DFT results

At the GGA-PBE level, In3Ga2N3As2 (Imm2) shows a heat of formation of 0.04 eV per atom. At the SevenNet-l3i5 (machine-learned potential) level, GeN4SiSn (No. 6) shows a heat of formation of -0.19 eV per atom. At the PET-OMAD-S+D3(BJ) (machine-learned potential) level, molybdenum tungsten sulfide (Mo3WS8) (No. 44) shows a heat of formation of -1.08 eV per atom. According to vdW-DF, beta-Si3N4 (P63/m) (started as P63/m) has a heat of formation of -1.15 eV per atom. When Si3N4 (P63/m) is measured, the formation enthalpy is -828 kJ/mol (powder, 298.15 K, fluorine combustion calorimetry). According to GGA-PBEsol, RuAgCuIn intermetallic (No. 47) has a heat of formation of 0.15 eV per atom. According to r²SCAN, hafnium titanium nitride (HfTiN2) (No. 129) has a heat of formation of -1.90 eV per atom. At the PW91 level, indium vanadate (No. 65) (remark: doubtful: it includes the strain energy of another functional's geometry) shows a heat of formation of -1.87 eV per atom. According to MACE-MPA-0 (machine-learned potential), CoPtNi2 intermetallic (No. 10) has a heat of formation of -0.03 eV per atom.